DFT results

We ran r²SCAN+D3(BJ) on alpha′-Ag3In (Pm-3m) and found that its mean Fermi velocity ⟨v_F⟩ is 12.82 10⁵ m/s.

When PbTiO₃ (P4mm) is calculated with PBEsol on HSE06 bands + spin-orbit coupling, the hole mobility at 300 K averaged over x, y and z is 82.52 cm²/Vs, the 300 K ab-plane hole mobility μ_h is 103.1 cm²/Vs and the mobility of holes in the c direction at 300 K is 41.38 cm²/Vs.

When NbWCo6 (P-6m2) is calculated with PBEsol, the mean atomic volume is 11.3 A^3/atom.

When rutile SnO2 (P42/mnm) (-3% biaxial strain in the (001) plane) is calculated with PBEsol+D3, the E(ε) − E(0) is 19.65 meV/atom and the average in-plane stress (tensile positive) is -8.767 GPa.

When K2AgBiCl6 (Fm-3m) is calculated with LDA, the calculated minimum direct energy gap is 2.593 eV.

We ran r2SCAN on Ta₃NbC₄ (Cmmm) and found that its formation energy per atom is -0.73 eV atom⁻¹.

We ran PBEsol on InAlO₃ (R3m) (under biaxial strain of +1.2% in the (0001) plane) and found that its VRH shear modulus G is 85.87 GPa, its Young's modulus E in the Hill approximation is 223.2 GPa, its elastic tensor component C11 is 283.4 GPa, its elastic tensor component C12 is 141.1 GPa and its elastic tensor component C13 is 129.1 GPa.

When rock-salt CsF (under biaxial strain of -2% in the (001) plane) is calculated with PET-OMAD-S (machine-learned potential), the E(ε) − E(0) is 3.803 meV/atom and the average in-plane stress (tensile positive) is -1.226 GPa.

When MgAu (P4/nmm) is calculated with PBE, the density of states within about 0.2 eV of the Fermi energy is 0.352 states/eV per atom and the mean Fermi velocity ⟨v_F⟩ is 9.341 10⁵ m/s.

When B₂AsSb (P-4m2) (under biaxial strain of +2.4% in the (001) plane) is calculated with PET-MAD-S 1.6 (machine-learned potential) (remark: without LO-TO splitting), the ω_max(Γ) is 672 cm-1.

We ran PBE on Ga₃P₂Sb (I-4m2) and found that its electron band mass is 0.04 m_e.

When KTaO3 (Pm-3m) (-1.2% biaxial strain in the (001) plane) is calculated with r2SCAN, the E(ε) − E(0) is 6.496 meV/atom and the average in-plane stress (tensile positive) is -6.636 GPa.

We ran PBE on Zn₂STe (P3m1) (under biaxial strain of +1% in the (0001) plane) and found that its mean atomic volume is 24.9 A^3/atom.

We ran HSE06@PBE on Ca₃Sb₂ (P-3m1) and found that its calculated energy band gap is 1.05 eV.

When CaZn2O3 (I4/mmm) is calculated with SevenNet-0 (machine-learned potential), the elastic tensor component C44 is 48.41 GPa, the ν_VRH is 0.329, the aggregate compressional wave velocity V_P is 6.208 km/s, the transverse wave speed c_T in a polycrystalline solid is 3.133 km/s and the elastic Debye temperature θ_D is 463.0 K.

We ran PBEsol on BeZnS₂ (P-4m2) and found that its length of lattice vector a is 3.589 Å, its unit-cell edge length c is 5.157 Å, its crystallographic density D_x is 3.462 g/cm3 and its nearest-neighbor distance averaged over all atoms is 2.171 Å.

We ran PBEsol on BeTe (F-43m) (+1.5% biaxial strain in the (001) plane) and found that its E(ε) − E(0) is 3.163 meV/atom and its average in-plane stress (tensile positive) is 1.525 GPa.

When ZnSiN₂ (R-3m) (under biaxial strain of +0.8% in the (0001) plane) is calculated with PBEsol, the aggregate compressional wave velocity V_P is 8.301 km/s, the transverse wave speed c_T in a polycrystalline solid is 4.576 km/s and the elastic Debye temperature θ_D is 740.0 K.

When 2H-SiC (P63mc) (-0.75% biaxial strain in the (10-10) plane) is calculated with PBEsol, the lowest zone-centre optic mode frequency (negative when imaginary) is 251.9 cm-1, the directionally averaged lattice thermal conductivity κ_L at 300 K is 543.7 W/mK, the lattice thermal conductivity perpendicular to the c axis at 300 K is 561.9 W/mK, the lattice thermal conductivity parallel to c (300 K) is 507.2 W/mK and the average lattice thermal conductivity of the isotopically pure crystal at 300 K is 618.6 W/mK. In experiments on unstrained SiC (4H, P63mc), the thermal conductivity is 4.9 W/(cm K), or 490 W/(m K) (300 K) and the thermal conductivity is 345 W/(m K) (single crystal, along c, 300 K, semi-insulating). In experiments on unstrained SiC (6H, P63mc), the thermal conductivity is 4.9 W/(cm K), or 490 W/(m K) (in the basal plane, 298 K).

We ran LDA on NbSiAs (P4/nmm) (under biaxial strain of +2% in the (001) plane) and found that its density of states within about 0.2 eV of the Fermi energy is 0.259 states/eV per atom.

We ran PBE on ScAl₃N₄ (P3m1) and found that its calculated minimum direct energy gap is 3.052 eV.

We ran r2SCAN on WMoGeSi (P3m1) and found that its product of resistivity and electron mean free path in the ab plane is 22.84 10⁻¹⁶ Ω m² and its (ρλ)_c is 13.86 10⁻¹⁶ Ω m².

When Au₂BiSn (P-6m2) is calculated with AM05, the mean atomic volume is 24.0 A^3/atom.

When rock-salt ZrN (Fm-3m) is calculated with vdW-DF-cx, the density of states within about 0.2 eV of the Fermi energy is 0.327 states/eV per atom, the mean Fermi velocity ⟨v_F⟩ is 10.35 10⁵ m/s, the directionally averaged bare plasma frequency is 8.916 eV and the direction-averaged resistivity scaling figure of merit (ρ_0λ) is 6.536 10⁻¹⁶ Ω m². In experiments on ZrN (Fm-3m), the plasma energy is 7.35 eV (film, 295 K, Drude-Lorentz fit to published optical spectra).